DFT results

We ran GGA-PBEsol on rocksalt NaBr and found that its static k value is 6.5. When it is measured, the static permittivity is 5.99 (at 2 MHz). We ran r²SCAN+D3(BJ) on rhombohedral WS₂ (under biaxial strain of -2.25% in the (0001) plane, other dimensions fixed) and found that its static k value is 10.7. When rutile GeO₂ (at 16 gigapascals) is calculated with GGA-PBE, the static k value is 12.8. Experimentally, GeO2 (P42/mnm) at ambient pressure has a static permittivity of 14.5 (single crystal, in the basal plane, infrared reflectance). When BaSe₃ (barium selenide) (P4̄2₁m) (uniaxial strain ε = +3% along [100]) is calculated with GGA-PBEsol (remark: doubtful), the static k value is 17.0. We ran LDA on Al₂PAs (P3m1) (uniaxial strain ε = +1% along [0001]) and found that its static k value is 11.0. When SnSi₃O₈ (C2/m) (ε_biax = +2% in the (010) plane) is calculated with GGA-PBEsol (remark: doubtful), the static k value is 17.9. When rocksalt CaS (Fm3̄m) is calculated with AM05, the static k value is 12.0. Experiment gives it a static permittivity of 9.3. We ran GGA-PBEsol on ScBi2InO6 (R-3) and found that its static k value is 41.8.